L10 IrMn (P4/mmm), +2.4% biaxial strain in the (110) plane by SCAN → magnetic moment per atom 0.00 Bohr magnetons per atom
Sc5N4P (No. 87), +2.25% biaxial strain parallel to (001) by PBE → ε_⊥ (normal to the (001) plane) -1.110 %
Ti2ZrNbGe2Si6 (C222), -0.8% biaxial strain in the (010) plane by PBEsol → atomic volume 14.8 Å3/atom
ZnPbTe2 (No. 115) by PBEsol → atomic volume 35.8 Å3/atom
NbBiCa2O6 (No. 87) by PBE → hole conductivity effective mass (directional harmonic mean) 0.429 m₀
Al2IrNb (No. 119) by PET-OMat-S (machine-learned potential) → atomic volume 15.5 Å3/atom
hexagonal rhenium diboride, at 2 GPa by PET-OMat-S (machine-learned potential) → atomic volume 9.1 Å3/atom [measured: ReB2 (P63/mmc) at ambient pressure: volume = 9.08 Å³/atom (diffraction)]
Ca2RuTaO6 (I4/m) by AM05 → average DOS within approximately ±0.2 eV of the Fermi level 0.405 states/eV per atom, spin polarisation in the vicinity of the Fermi level -85.51 %, largest atomic spin magnetic moment 0.730 μB